First-principles data

Formula	Symmetry	System	Method	Calculated E<sub>g</sub> (direct) [eV]	experimental value
orthorhombic Sc<sub>2</sub>InY<sub>2</sub>N<sub>5</sub>	Immm	-	DFT-PBEsol	0.598	-
orthorhombic Ge<sub>2</sub>SSe	Pmc2<sub>1</sub>	atomically thin sheet, 2 layers	HSE06@PBE	1.847	bulk Ge2SSe (alloy, Pnma): smallest direct gap = 1.38 eV (polarised absorption and photoreflectance)